Calculations on LaP3O8 (Cm, no. 8) with TPSS (remark: doubtful: it includes the strain energy of another functional's geometry) yield an E_form of -2.14 eV/atom.

With DFT (PBEsol), we obtain for LaGe2 (I4/mmm, no. 139) a crystal density of 6.132 g/cm³, a mean nearest-neighbour distance of 2.565 Å, a lattice parameter a of 4.308 Å, a c-axis length of 8.293 Å and a mean distance between the Ge site and its first-shell neighbors of 2.367 Å. Measurements on LaGe2 (α-ThSi2 type, I41/amd) find a density of 7.059 g/cm³ (pycnometric).

With PBE0, we obtain for ScZnAlC2 (P-4m2) a calculated bandgap of 2.18 eV.

With DFT (PBE), we obtain for RuCu (Pm-3m, no. 221) (in the unit cell of TiRu) a calculated bandgap of 0.00 eV.

With DFT (PBE), we obtain for GaSb (F-43m, no. 216) (in the unit cell of InSb) a K0 of 14 GPa. As measured, unstrained GaSb (phase not stated) has a bulk modulus of 56.4 GPa (298 K, cubic, from single-crystal elastic constants).

With DFT (PBEsol), we obtain for Co2Rh3Ru (C2/m, no. 12) ((001) in-plane biaxial strain of +1.2%) a total magnetic moment per atom of 0.49 μ_B/atom.

Calculations on AlGaIn2O6 (P-6m2, no. 187) (uniaxially strained by +0.75% along [0001]) with SevenNet-0+D3(BJ) (machine-learned potential) yield a strain energy Es of 0.382 meV/atom and a σ_uniaxial (tensile > 0) of 1.432 GPa.

With GFN1-xTB (tight binding), we obtain for W2MoS6 (P3m1) (+1.5% biaxial strain in the (0001) plane) (remark: doubtful: it relaxed to a cell whose proportions differ from the given one's by over 8%) a lowest optical phonon frequency at Γ (imaginary shown as negative) of 20.32 1/cm.

With DFT (PBEsol), we obtain for wurtzite ZnO (P63mc) (-2.4% biaxial strain in the (0001) plane) (remark: doubtful) a strain energy Es of 9.312 meV/atom.

Calculations on rhombohedral Al4C3 (R-3m) with WC yield an average volume per atom of 11.6 Å³/atom. As measured, it has a volume of 11.42 Å³/atom (diffraction).

Calculations on VTi2HfS8 (P2/m, no. 10) with DFT (PBEsol) yield a total magnetic moment per atom of 0.07 μ_B/atom.

Calculations on Hg2Pt (P4/mmm, no. 123) (uniaxially strained by -3% along [110]) with DFT (r2SCAN) yield an average lateral strain of 1.242 %.

With DFT (r2SCAN), we obtain for Pt6Si5 (P21/m, no. 11) (uniaxially strained by -1% along [010]) a lattice parameter a of 6.211 Å, a lattice constant b of 3.494 Å, a c-axis length of 15.51 Å, a crystal density of 12.96 g/cm³, a mean nearest-neighbour distance of 2.398 Å and a minimum distance from Pt to its nearest neighbors of 2.338 Å. Experiment gives unstrained Pt6Si5 (P21/m) a density of 13.373 g/cm³ (X-ray).

With DFT (PBEsol), we obtain for ReWS2Se2 (P-6m2, no. 187) (at 6 GPa) a spin polarization near the Fermi level of 12.45 % and a largest local magnetic moment (spin contribution) of 0.148 μ_B.

With DFT (PBE), we obtain for ZrHf3O8 (P-4m2, no. 115) (+1.6% biaxial strain parallel to (110), zero out-of-plane strain) an effective mass of electrons of 1.03 m₀.

Calculations on Hf3GeO8 (C2/m, no. 12) with DFT (PBEsol) yield an average volume per atom of 11.6 Å³/atom.

Calculations on AlScMgO4 (R3m, no. 160) (uniaxially strained by +0.8% along [11-20]) with DFT (PBE) yield an average volume per atom of 11.2 Å³/atom.

Calculations on W3Ta5 (Im-3m, no. 229) with EAM (force field) yield a lowest optical phonon frequency at Γ (imaginary shown as negative) of 84.37 1/cm.

With DFT (PBEsol), we obtain for Na4GeO4 (P-1, no. 2) an average volume per atom of 13.6 Å³/atom.

With DFT (r2SCAN), we obtain for GePb2O6 (C222, no. 21) a calculated bandgap of 1.17 eV.

With Tersoff (force field), we obtain for SiGe (Ama2, no. 40) (uniaxially strained by -1% along [010]) a lowest optical phonon frequency at Γ (imaginary shown as negative) of 125.7 1/cm.

Calculations on MgS (P63mc, no. 186) with PBE+D3(BJ) yield an average volume per atom of 22.2 Å³/atom. As measured, MgS (Fm-3m) has a volume of 17.61 Å³/atom (diffraction).

Calculations on TiHfPbCaO6 (P-42c, no. 112) with revPBE (remark: doubtful: it includes the strain energy of another functional's geometry) yield an E_form of -2.60 eV/atom.

With PET-OMat-S (machine-learned potential), we obtain for Sr2H3I (P-3m1, no. 164) an average volume per atom of 20.1 Å³/atom.

Calculations on ReWSeTe3 (P3m1, no. 156) with DFT-LDA yield a D(E) averaged from about 0.2 eV below to about 0.2 eV above EF of 0.552 states/eV per atom.

Calculations on MoNbTi2S8 (C2/m, no. 12) ((100) in-plane biaxial strain of -1%) with DFT (PBEsol) yield a longest Nb–X distance (X = first-shell neighbor) of 2.446 Å and an out-of-plane strain normal to (100) of 0.827 %.

Calculations on Si3Ge2C3 (Cmm2, no. 35) ((001) in-plane biaxial strain of +1.5%) with DFT (PBE) yield a lattice parameter a of 6.793 Å, a lattice constant b of 6.905 Å, a c-axis length of 4.716 Å, a crystal density of 3.986 g/cm³, a mean nearest-neighbour distance of 2.035 Å and a minimum distance from C to its nearest neighbors of 1.971 Å.

With DFT (PBEsol), we obtain for Mo2Cr2CN3 (P-6m2) (P-6m2 order with 15% unlike pairs) a D(E) averaged from about 0.4 eV below to about 0.4 eV above EF of 0.528 states/eV per atom and a ΔE relative to the P3m1 configuration of 17.57 meV/atom.

Calculations on V2O5 (Pmmn, no. 59) (uniaxially strained by -1% along [100]) with DFT-LDA yield an average volume per atom of 11.6 Å³/atom. When unstrained V2O5 (Pmmn) is measured, the volume is 12.91 Å³/atom (diffraction).

With r2SCAN+D3(BJ), we obtain for MoWS4 (P-6m2, no. 187) (remark: without LO-TO splitting) a top zone-centre optical mode of 474 1/cm.

Calculations on TiWO5 (C2) with DFT (r2SCAN) yield an E_form of -2.71 eV/atom.

With PBE+D3(BJ), we obtain for 1T-HfSe2 (remark: doubtful) an average volume per atom of 24.3 Å³/atom.